Simulation summary

Task: estimate the GGA-PBEsol result for beta-Sn [I41/amd] (+2% biaxial strain in the (001) plane).
Answer: atomic volume 27.6 A^3/atom
Experiment gives unstrained Sn (I41/amd) a volume of 27.06 Å³/atom (298 K, diffraction).

Q: What does rev-vdW-DF2 give for C₃Ti₂Zr [P-3m1, No. 164]?
A: The atomic volume is 11.1 A^3/atom.

Task: estimate the MACE-MPA-0 (machine-learned potential) result for Ir₃Si [Pm-3m, No. 221].
Answer: atomic volume 14.0 A^3/atom

Q: What does DFT-LDA give for alpha-quartz beryllium difluoride [P3₁21, No. 152]?
A: The atomic volume is 10.2 A^3/atom.
In the lab, it shows a volume of 11.21 Å³/atom (100 K, diffraction).

Task: estimate the BLYP result for double perovskite barium magnesium tungstate (at 2.5 GPa).
Answer: atomic volume 14.0 A^3/atom
In experiments on Ba2MgWO6 (Fm-3m) at ambient pressure, the volume is 13.32 Å³/atom (diffraction).

Q: What does DFT-LDA give for antifluorite K2Se [Fm-3m] (at 2 GPa)?
A: The atomic volume is 31.9 A^3/atom.
When K2Se (Fm-3m) at ambient pressure is measured, the volume is 37.69 Å³/atom (diffraction).

Task: estimate the DFT-LDA result for AlIn₂P₂Sb [I-4m2, No. 119].
Answer: atomic volume 25.7 A^3/atom

Task: estimate the GGA-PBEsol result for SrGa4 [I4/mmm].
Answer: atomic volume 20.5 A^3/atom
As measured, SrGa4 (I4/mmm) has a volume of 21.19 Å³/atom (diffraction).

Q: What does DFT-LDA give for antiperovskite BInSc₃?
A: The atomic volume is 19.2 A^3/atom.
Experiment gives it a volume of 18.96 Å³/atom (diffraction).

Q: What does PET-OMAD-S (machine-learned potential) give for AuCaP [F-43m, No. 216]?
A: The atomic volume is 21.4 A^3/atom.
Experimentally, AuCaP (P63/mmc) has a volume of 20.47 Å³/atom (diffraction).

Task: estimate the PET-OMat-S+D3(BJ) (machine-learned potential) result for Al₂AsP [P-4m2, No. 115].
Answer: atomic volume 21.5 A^3/atom

Q: What does PBE+D3 give for hexagonal trisodium phosphide [P6₃/mmc, No. 194]?
A: The atomic volume is 22.5 A^3/atom.
In the lab, Na3P (P63/mmc) shows a volume of 23.32 Å³/atom (165 K, diffraction).

Task: estimate the GGA-PBE result for L12 In₃Sc.
Answer: atomic volume 23.4 A^3/atom
Experiment gives In3Sc (Pm-3m) a volume of 22.18 Å³/atom (diffraction).

Q: What does GGA-PBEsol give for 3C-SiC [F-43m] (+1.5% uniaxial strain along [111])?
A: The atomic volume is 10.5 A^3/atom.
In the lab, unstrained SiC (F-43m) shows a volume of 10.35 Å³/atom (diffraction).

Task: estimate the r²SCAN result for Ca3SiN [Pm-3m].
Answer: atomic volume 21.9 A^3/atom

Q: What does GGA-PBE give for LaAuSb2 [P4/nmm]?
A: The atomic volume is 26.6 A^3/atom.
Experimentally, it has a volume of 25.66 Å³/atom (diffraction).

Task: estimate the DFT-LDA result for tetragonal platinous sulfide (+1.5% strain applied along the [001] axis).
Answer: atomic volume 18.0 A^3/atom
As measured, unstrained PtS (P42/mmc) has a volume of 18.36 Å³/atom (diffraction).

Task: estimate the GGA-PBE result for HfN₂Sc [P4/mmm, No. 123].
Answer: atomic volume 11.5 A^3/atom

Q: What does r²SCAN give for fluorite-type lanthanum dihydride (ε_biax = +3% in the (001) plane)?
A: The atomic volume is 15.6 A^3/atom.
Experimentally, unstrained LaH2 (Fm-3m) has a volume of 15.09 Å³/atom (diffraction).

Q: What does DFT-LDA give for breithauptite (nickel monoantimonide) [P6₃/mmc, No. 194]?
A: The atomic volume is 16.3 A^3/atom.
In the lab, it shows a volume of 17.22 Å³/atom (diffraction).

Task: estimate the GGA-PBEsol result for h-scandium(III) nitride [P6₃/mmc, No. 194].
Answer: atomic volume 13.2 A^3/atom
Experiment gives ScN (Fm-3m) a volume of 10.94 Å³/atom (diffraction).

Task: estimate the DFT-LDA result for B20 ruthenium monosilicide.
Answer: atomic volume 12.7 A^3/atom

Q: What does MACE-MPA-0 (machine-learned potential) give for gallium monophosphide (ε_biax = -2% in the (111) plane)?
A: The atomic volume is 20.3 A^3/atom.
When unstrained GaP (F-43m) is measured, the volume is 20.24 Å³/atom (diffraction).

Task: estimate the GGA-PBE result for half-Heusler zirconium nickel stannide.
Answer: atomic volume 19.4 A^3/atom
As measured, it has a volume of 18.91 Å³/atom (diffraction).

Task: estimate the PET-MAD-S 1.6 (machine-learned potential) result for D022 VAl3 [I4/mmm].
Answer: atomic volume 14.4 A^3/atom

Task: estimate the GGA-PBEsol result for wurtzite CdS [P63mc] (at 4.5 GPa).
Answer: atomic volume 23.3 A^3/atom
Experimentally, CdS (P63mc) at ambient pressure has a volume of 25.12 Å³/atom (diffraction).

Q: What does optB88-vdW give for Ba2N [R-3m] (+2% biaxial strain in the (0001) plane)?
A: The atomic volume is 34.3 A^3/atom.
Measurements on unstrained Ba2N (R-3m) find a volume of 35.03 Å³/atom (293 K, diffraction).

Q: What does r²SCAN give for sodium antimony hexafluoride [Fm-3m, No. 225] (+3% strain applied along the [111] axis)?
A: The atomic volume is 17.8 A^3/atom.
In experiments on unstrained NaSbF6 (Fm-3m), the volume is 17.13 Å³/atom (diffraction).

Task: estimate the GGA-PBEsol result for rock-salt AgCl [Fm-3m] (started as P21/m).
Answer: atomic volume 20.2 A^3/atom
In experiments on it, the volume is 21.33 Å³/atom (diffraction).

Q: What does RPBE give for HT-lithium cobalt dioxide (ε_biax = -1.5% in the (0001) plane)?
A: The atomic volume is 8.3 A^3/atom.
As measured, unstrained LiCoO2 (R-3m) has a volume of 8.04 Å³/atom (298 K, diffraction).

Q: What does GGA-PBEsol give for CdSSe₂Zn₂ [I-4m2, No. 119]?
A: The atomic volume is 23.1 A^3/atom.

Q: What does PET-OMat-S+D3(BJ) (machine-learned potential) give for cadmium(II) telluride?
A: The atomic volume is 34.7 A^3/atom.
Experiment gives CdTe (F-43m) a volume of 34.01 Å³/atom (diffraction).